Within HSE06, LaCuF6 (R-3) is found to have a calculated bandgap energy of 3.75 eV.
Hf5Ga3 (P4/mmm) was studied in r2SCAN, where its cell volume per atom equals 19.2 Å³ per atom. Experiment gives Hf5Ga3 (P63/mcm) a volume of 19.48 Å³/atom (diffraction).
Within PBEsol, CuTePSe (R3m) is found to have a cell volume per atom of 23.6 Å³ per atom.
Within LDA, HT-TiPtGe (Pnma) (+3% shear strain between [001] and [100]) (remark: doubtful: the average over energy may be far from the value at the Fermi level itself, and can even change the other way) is found to have an electronic density of states near the Fermi level (within about 0.4 eV) of 0.486 states/eV per atom.
TaPt2S3Se3 (Cm) ((100) plane strained biaxially by +3.6%) was studied in HSE06+D3(BJ), where its electronic density of states near the Fermi level (within about 0.2 eV) equals 0.299 states/eV per atom.
Within r2SCAN, K2Se5 (C2/m) is found to have a bulk modulus B of 20 GPa.
TaSi6CGe6 (R3m) was studied in MACE-MPA-0 (machine-learned potential), where its lowest q = 0 optical phonon frequency ν_opt (minus sign if imaginary) equals 31.15 cm⁻¹.
Within PET-OMAD-S (machine-learned potential), CuZnHgBS4 (I-4) is found to have a bulk modulus B of 87 GPa.
Co5Ni3 (Cmmm) was studied in PET-OMat-S (machine-learned potential), where its cell volume per atom equals 10.8 Å³ per atom.
Within EV93, Ca5MnSe6 (C2/m) is found to have a total magnetic moment per atom of 0.42 μB/atom.
ErZrBi (P4/nmm) (P = 3 GPa) was studied in HSE06, where its DOS spin polarization near EF equals -76.47 % and its maximum local spin moment equals 2.274 μB.
Within PBEsol, Mn3CoFe6Ni6 (I4mm) (+3% axial strain in the [001] direction) is found to have a cell volume per atom of 11.1 Å³ per atom.
Al9In3N2 (P-3m1) was studied in PBEsol, where its cell volume per atom equals 17.3 Å³ per atom.
Within PBEsol, Zr6CrSb2 (P-62m) (-1.5% axial strain in the [1-100] direction) is found to have an electronic density of states near the Fermi level (within about 0.2 eV) of 0.882 states/eV per atom, a strain energy per atom of 1.678 meV atom⁻¹ and a σ (uniaxial, tension positive) of -1.758 GPa.
TaAs (I41md) (-2% axial strain in the [100] direction) was studied in r2SCAN, where its cell volume per atom equals 17.2 Å³ per atom.
HgPbF6 (P-3) was studied in SevenNet-0 (machine-learned potential) (remark: without LO-TO splitting), where its highest optical phonon frequency at Γ equals 481 cm⁻¹.
chalcopyrite ZnSiP2 ((001) plane strained biaxially by -1.6%) was studied in HSE06, where its out-of-plane strain normal to (001) equals 1.473 %.
MgIn2S3 (P-3m1) (lattice fixed to that of MgY2S3) was studied in PET-OMat-S (machine-learned potential), where its C44 equals 33.94 GPa, its Voigt-Reuss-Hill Poisson ratio ν_VRH equals 0.313, its speed of sound (longitudinal, polycrystalline) equals 4.945 km s⁻¹, its aggregate shear-wave velocity VS equals 2.581 km s⁻¹ and its θD from elastic constants equals 315.6 K.
La4Au3Pb (Pmm2) was studied in WC, where its calculated bandgap energy equals 0.00 eV.
NpP2 (P4/nmm) was studied in LDA, where its total magnetic moment per atom equals 0.81 μB/atom.
Within PET-OMat-S (machine-learned potential), Fe4CoGa5 (P4/mmm) is found to have a bulk modulus B of 170 GPa.
Within HSE06+D3, Hf2SnS2Se4 (P3m1) (P = 2 GPa) is found to have an electron band mass of 0.42 m₀.
Within SG4, Nb2Co (I4/mcm) is found to have an electronic density of states near the Fermi level (within about 0.2 eV) of 0.884 states/eV per atom.
Within HISS, MnFe5CoGe (P2/m) is found to have an electronic density of states near the Fermi level (within about 0.4 eV) of 0.244 states/eV per atom, a DOS spin polarization near EF of -23.43 % and a maximum local spin moment of 3.869 μB.
Within PBEsol, SrLi2Ag (Cmcm) is found to have a G_Hill of 10.89 GPa, an E_Hill of 28.07 GPa, a Voigt-Reuss-Hill Poisson ratio ν_VRH of 0.288, a speed of sound (longitudinal, polycrystalline) of 3.264 km s⁻¹, an aggregate shear-wave velocity VS of 1.781 km s⁻¹ and a θD from elastic constants of 201.4 K.
WAl8 (I4/mmm) (+2% biaxial strain in the (001) plane) was studied in LDA, where its electronic density of states near the Fermi level (within about 0.2 eV) equals 0.467 states/eV per atom, its strain energy per atom equals 5.978 meV atom⁻¹ and its mean in-plane stress (negative in compression) equals 2.806 GPa.
Within PBEsol, Nb2CoAl4 (Cm) (AFM, alternating (110) planes) is found to have a cell volume per atom of 15.1 Å³ per atom.
W2Si3C5 (Imm2) was studied in LDA, where its electronic density of states near the Fermi level (within about 0.2 eV) equals 0.396 states/eV per atom.
Within PET-OMat-S (machine-learned potential), PdCo2B (Cmcm) (remark: without LO-TO splitting) is found to have a highest optical phonon frequency at Γ of 565 cm⁻¹.
Within PBEsol, NdAgIn3 (I4mm) is found to have an electronic density of states near the Fermi level (within about 0.2 eV) of 1.249 states/eV per atom, a DOS spin polarization near EF of 70.47 % and a maximum local spin moment of 3.230 μB.
Within r2SCAN0, ordered Cd0.5Mg0.5S0.25Se0.75 (P3m1) is found to have a calculated bandgap energy of 3.28 eV.
Hf4FeZn3 (P4/mmm) (spins ferromagnetic) was studied in HSE12s (remark: doubtful), where its cell volume per atom equals 18.3 Å³ per atom.